Computed values

| compound | space group | system | theory | cell volume per atom [Å³/atom] | experiment |
|---|---|---|---|---|---|
| HgPdHf4 | P4/mmm | - | TM | 20.0 | - |
| ordered Cd1.5Zn0.5Au | P4/mmm | - | DFT (PBEsol) | 18.1 | - |
| Ba4As2HBr | R-3m | +1.5% (0001) biaxial strain | SevenNet-0 (machine-learned potential) | 35.6 | - |
| W2NiCoP4 | P-3m1 | - | SevenNet-0 (machine-learned potential) | 13.5 | - |
| K2InGaS4 | I-4 | - | optB88-vdW | 27.1 | - |
| InGaN2 | R-3m | - | vdW-DF-C09 | 11.2 | - |
| NiO | P42/mmc | - | SevenNet-0 (machine-learned potential) | 11.6 | NiO (Fm-3m): volume = 9.11 Å³/atom (diffraction) |
| Pb3Mg2S5 | R-3m | - | DFT (PBEsol) | 22.3 | - |
| Cd4RbP2As | R-3m | +1% (0001) biaxial strain | BEEF-vdW | 27.7 | - |
| Zr3S2Se4 | P-3m1 | - | r2SCAN+D3(BJ) | 24.6 | - |
| RhRu4MoNb2 | P4/mmm | - | r2SCAN meta-GGA | 14.8 | - |
| AgGeSiP3 | Cm | - | PET-OMAD-S (machine-learned potential) | 19.8 | - |